Computed values

Compound; Symmetry; System; Method; Remark; Result; expt.
Ba₂TiRuO₆; Pmm2; +0.75% shear, axes [010] and [100]; SevenNet-0 (machine-learned potential); -; "elastic strain energy 0.193 meV atom⁻¹; shear stress 0.622 GPa"; -
In₇AlAs₈; Pmm2; -; RPBE+D3; doubtful: it includes the strain energy of another functional's geometry; enthalpy of formation -0.28 eV per atom; -
alpha-SnO; P4/nmm; -; SCAN; -; computed VBM–CBM gap 0.24 eV; band gap 0.7 eV (indirect, optical absorption)
Mn2P2O7; P21/c; -1.6% biaxial strain in the (001) plane; HSE06 hybrid DFT; not the ground state; computed VBM–CBM gap 4.63 eV; -
CeBa₂NbO₆; P4/mmm; -; DFT (PBE); doubtful; "density of states within about 0.2 eV of the Fermi energy 0.467 states/eV per atom; spin polarization near the Fermi level 57.49 %"; -
Hf₃Si₃N₈; P6̄; -; DFT (PBEsol); doubtful; direction-averaged hole mass mh (harmonic mean) 4.373 m0; -
CoZnO₂; R3̄m; R3̄m symmetry prior to optimization; DFT-LDA; -; magnetic moment 0.75 μB/atom; -
W₂Mo₂S₃Te₅; Pm; ε_[100] = -1.5%, uniaxial; optB88-vdW; -; computed VBM–CBM gap 0.62 eV; -
BaBiO₂Cl; Cmcm; (001) plane strained biaxially by -2%; DFT-LDA; -; "unit-cell parameter a 5.667 angstrom; b 12.30 angstrom; c lattice constant 5.681 angstrom; mass per unit volume 6.940 g/cm^3; mean distance to the closest neighbouring atom 2.462 angstrom; shortest O nearest-neighbour distance 2.174 angstrom"; BaBiO2Cl (Cmcm): a = 5.88, b = 12.945, c = 5.677 Å (single crystal, single-crystal X-ray diffraction, on the paper's own axes)
FeNiCdZn; Pmm2; +2.4% biaxial strain in the (001) plane; DFT (PBE); -; "density of states within about 0.2 eV of the Fermi energy 0.674 states/eV per atom; mean Fermi velocity ⟨vF⟩ 3.240 10⁵ m/s; spin polarization near the Fermi level -52.17 %; largest local spin magnetic moment μ_spin 2.738 μ_B; elastic strain energy 7.636 meV atom⁻¹; mean in-plane normal stress in the tension-positive convention 3.410 GPa"; -
HfZrMo₂N₄; Pmm2; (001) plane strained biaxially by -2%; r2SCAN meta-GGA; -; "density of states within about 0.2 eV of the Fermi energy 0.237 states/eV per atom; elastic strain energy 18.57 meV atom⁻¹; mean in-plane normal stress in the tension-positive convention -13.91 GPa"; -
SnSiO₄; F4̄3m; -; PBE+U; -; average volume per atom 23.5 Å^3/atom; -
Ag₃Cd₃Sn₂; Pmm2; -; DFT (PBEsol); -; density of states within about 0.2 eV of the Fermi energy 0.319 states/eV per atom; -
anatase TiO₂; I4₁/amd; (001) plane strained biaxially by -1.5%; r2SCAN0; -; computed VBM–CBM gap 4.90 eV; unstrained TiO2 (anatase, I41/amd): band gap 3.2 eV (bulk)
In₂AlAs₃; I4̄m2; -; PBE0@PBE; -; computed minimum direct band gap 1.593 eV; -
Hf₃Ti₂NbN₆; Amm2; -; DFT (PBEsol); -; density of states within about 0.4 eV of the Fermi energy 0.371 states/eV per atom; -